Computed values

When the (110) surface plane of Al6MgAs4Te4 (F-43m, no. 216) is calculated with r2SCAN, the E_vac − E_VBM is 4.9 eV. When rock-salt CaTe (Fm-3m, no. 225) is calculated with r2SCAN, the mean atomic volume is 32 Å^3/atom. In experiments on CaTe (Fm-3m), the volume is 31.93 Å³/atom (diffraction). We ran r2SCAN on the (101) surface plane of BeCo2 (Pnma, no. 62) and found that its work function φ is 4.5 eV. We ran PBEsol+DMFT at 600 K with a fixed double counting on NbMoFeRu3ZnSn (P4/nmm) (double counting: fixed, bands: pbesol, kelvin: 600) and found that its magnetic-ion contribution to the states at the poorer edge of the DMFT gap (0 if there is no gap or a wide band sets it) is 0.00 %.